DFT results

Zr2Ni4GaSb in #164 / MACE-MPA-0 (machine-learned potential) / arithmetic mean of the Voigt and Reuss shear moduli 72.11 GPa / Young's modulus (Voigt–Reuss–Hill average) 187.4 GPa / C11 257.2 GPa / C12 126.1 GPa / C13 95.84 GPa / C33 254.9 GPa
TiVGe in P4/nmm / MACE-MPA-0 (machine-learned potential) / arithmetic mean of the Voigt and Reuss shear moduli 75.43 GPa / Young's modulus (Voigt–Reuss–Hill average) 195.5 GPa / C11 208.9 GPa / C12 161.4 GPa / C13 91.81 GPa / C33 332.4 GPa
chalcopyrite BeSiP2 / HSE06 / arithmetic mean of the Voigt and Reuss shear moduli 76.88 GPa / Young's modulus (Voigt–Reuss–Hill average) 184.1 GPa / C11 177.8 GPa / C12 60.96 GPa / C13 63.35 GPa / C33 182.5 GPa
In8PAs3Sb4 in #25 / PET-OMat-S (machine-learned potential) / arithmetic mean of the Voigt and Reuss shear moduli 21.54 GPa / Young's modulus (Voigt–Reuss–Hill average) 55.36 GPa / Poisson's ratio (Hill) 0.285 / Vickers hardness HV from an empirical formula 3.252 GPa
Ti2NbPd in #123 / PET-OMat-S (machine-learned potential) / arithmetic mean of the Voigt and Reuss shear moduli 40.55 GPa / Young's modulus (Voigt–Reuss–Hill average) 111.2 GPa / C11 177.3 GPa / C12 148.7 GPa / C13 107.5 GPa / C33 208.7 GPa
rutile HfO2 in #136 / PBEsol / arithmetic mean of the Voigt and Reuss shear moduli 103.0 GPa / Young's modulus (Voigt–Reuss–Hill average) 267.6 GPa / C11 275.1 GPa / C12 196.2 GPa / C13 152.2 GPa / C44 102.7 GPa [lab value: HfO2 (P21/c): shear modulus 109.2 GPa (powder, sonic resonance at room temperature); HfO2 (monoclinic, P21/c): Young's modulus 240 GPa (298 K)]
CsRbAu2S4 in #83 / LDA / arithmetic mean of the Voigt and Reuss shear moduli 15.71 GPa / Young's modulus (Voigt–Reuss–Hill average) 40.82 GPa / highest Γ-point phonon frequency of the simulation cell 330.2 1/cm / Poisson's ratio (Hill) 0.299 / longitudinal sound speed in the polycrystalline material 3.019 km/s / transverse elastic wave velocity in the polycrystal 1.615 km/s
VIn2Ga2 in #69 / MACE-MPA-0 (machine-learned potential) / arithmetic mean of the Voigt and Reuss shear moduli 37.02 GPa / Young's modulus (Voigt–Reuss–Hill average) 93.23 GPa / highest Γ-point phonon frequency of the simulation cell 273.2 1/cm / mixing enthalpy with respect to Im-3m VGa4 and Im-3m VIn4 14.93 meV per atom / Poisson's ratio (Hill) 0.259 / longitudinal sound speed in the polycrystalline material 4.238 km/s